At the HSE level, orthorhombic Na₂O₂Pd (Cmc2₁, orthorhombic) (remark: doubtful) shows a m_e* of 1.25 m0. At the HSE level, A15 SnTa₃ (-2.4% biaxial strain in the (001) plane) shows a volume of 17.9 Å^3/atom. Experiment gives unstrained SnTa3 (Pm-3n) a volume of 18.36 Å³/atom (diffraction). At the HSE level, rhombohedral Ga₇P₅Sb₂ (R3m, rhombohedral) shows a formation energy from the elements of -0.37 eV atom⁻¹. At the GGA-PBEsol level, orthorhombic CoCuGe₄Mn₂Y₂ (C222, orthorhombic) shows a magnetization M of 0.60 μ_B/atom. At the v2-sregTM level, trigonal CPbSi₆ (P3m1, trigonal) shows a N(E) within ~0.2 eV of E_F of 0.227 states/eV per atom. According to PET-OMAD-S (machine-learned potential), orthorhombic ordered Mg₀.₅Cd₀.₅Se₀.₅S₀.₅ (Pmm2, orthorhombic) (-2.25% biaxial strain in the (001) plane) has a lowest optical-branch frequency at the BZ center (negative for an imaginary mode) of 20.23 cm^-1. At the HSE12s level, Zr2TaCN (C2) shows a volume of 13.8 Å^3/atom. At the PET-MAD-S 1.6 (machine-learned potential) level, tetragonal As₅In₆P (P4̄m2, tetragonal) shows a G_Hill of 24.58 GPa, a VRH-averaged elastic modulus E of 64.46 GPa, an elastic stiffness c11 of 95.63 GPa, an elastic stiffness c12 of 28.12 GPa, an elastic stiffness c13 of 46.78 GPa and an elastic stiffness c33 of 77.89 GPa.